formula & symmetry & system & measured & theory & remark & result \\
\hline
Pt2SSe2Te & P3m1, no. 156 & chlorine atom occupying a tellurium lattice site, 25% Cl & - & rev-vdW-DF2 & - & density of states within about 0.4 eV of the Fermi level 0.295 states/eV per atom \\
Na3LiI4 & Pm-3m & - & - & DFT-PBE & - & theoretical band gap 3.83 eV \\
SnSi4Ge3C2 & Imm2 & - & - & revPBE & doubtful: it includes the strain energy of another functional's geometry & energy of mixing from SnSi4Ge5 and SnSi4C5 in the Imm2 structure 277.0 meV/atom \\
NaBiS2 & R-3m & - & - & DFT-r2SCAN & - & volume 23.9 Å³/atom \\
PtGe2 & Pnnm & - & - & WC & - & density of states within about 0.4 eV of the Fermi level 0.360 states/eV per atom \\
Y2TeO6(10-11) & R-3, no. 148 & 19.5 Å film & - & DFT-PBEsol & - & ionization energy 6.01 eV \\
ScAl3N4 & P-43m, no. 215 & - & - & DFT-PBE & - & mean electronic relative permittivity 5.380; long-wavelength refractive index (mean over directions) 2.320; birefringence (extraordinary less ordinary index) 0.000 \\
Al6As5P & P31m, no. 157 & - & - & GFN1-xTB (tight binding) & - & bulk modulus 68 GPa \\
Mg2Zn3S5 & Cm, no. 8 & neutral zinc-on-magnesium antisite (site 2 of 2), 30-atom cell, from the pure elements & - & PET-MAD-S 1.6+D3(BJ) (machine-learned potential) & - & formation energy 1.30 eV \\
WC-type niobium nitride(11-20) & P-6m2, no. 187 & 5.9 Å film & - & DFT-r2SCAN & doubtful: it includes the strain energy of another functional's geometry & surface energy 3.10 J/m2 \\
MgZnO2 & Cm, no. 8 & - & - & DFT-PBEsol & - & lattice constant a 10.69 Å; lattice constant b 3.240 Å; lattice constant c 9.073 Å \\
θ-alumina & - & nitrogen atom occupying an oxygen lattice site (site 2 of 3), 1 in 18 & - & PBE0@PBE & - & theoretical gap between filled and empty levels 4.301 eV; net spin moment of the cell 1 μB; largest spin moment on one atom 0.281 μB \\
4H-ZnS & P63mc & (11-20) surface, 7.6 Å film & bulk ZnS (4H, P63mc): band gap = 3.85 eV & HSE06@PBE & - & theoretical smallest direct gap 3.860 eV \\
GeSc2Te4 & I-4m2, no. 119 & neutral germanium-on-scandium antisite (site 2 of 2), 35-atom cell & - & DFT-PBE & - & theoretical widest gap near the Fermi level 0.423 eV; theoretical gap between filled and empty levels 0.000 eV \\
HZO & - & film, in (010) orientation,, about 7 Å thick ({100} on the underlying tetragonal axes), with Se for the outermost O & - & DFT-HSE06 & doubtful: the step to a band edge, which was taken from another method's bands, may not hold here & theoretical smallest direct gap 0.669 eV \\
digallium pentatelluride & I4/m, no. 87 & - & Ga2Te5 (I4/m): smallest direct gap = 1.36 eV (film, optical absorption corrected for scattering) & DFT-PBEsol & - & theoretical band gap 0.73 eV \\
cobalt aluminide(001) & C2/m, no. 12 & 3.9 Å film & - & DFT-r2SCAN & - & net magnetic moment 0.62 μB/atom \\
WMoO6 & Pm, no. 6 & - & - & rVV10 & - & lattice constant a 3.875 Å; lattice constant b 3.746 Å; lattice constant c 7.291 Å; density 6.062 g/cm³; mean distance to the nearest neighbour 1.791 Å; β of the conventional cell 103.4 ° \\
BiSbI6 & - & sheet & - & PBE0@PBE & - & theoretical band gap 3.62 eV \\
B2 AlPd & Pm-3m & (110) surface, 6.5 Å film & - & DFT-PBEsol & - & mean distance to the nearest neighbour 2.585 Å; distance between the film's outermost nuclei 4.395 Å; shortest distance between two atoms 2.532 Å \\
HfTiSi2O8 & I-4m2, no. 119 & - & - & AM05 & - & theoretical widest gap near the Fermi level 2.477 eV; theoretical gap between filled and empty levels 2.477 eV \\
Ti2Pt2GeSi & R3m, no. 160 & neutral titanium-on-platinum antisite (next to 1 Ge, 3 Si and 4 Ti), 24-atom cell & - & DFT-PBEsol & - & theoretical gap between filled and empty levels 0.000 eV \\
ScZnInO4(11-20) & R3m, no. 160 & 6.9 Å film & - & DFT (LDA) & - & electron affinity 4.23 eV \\
Be5Zr & P6/mmm, no. 191 & neutral beryllium vacancy (8-fold site), 54-atom cell, Zr-rich & - & MACE-MPA-0 (machine-learned potential) & - & formation energy 1.82 eV \\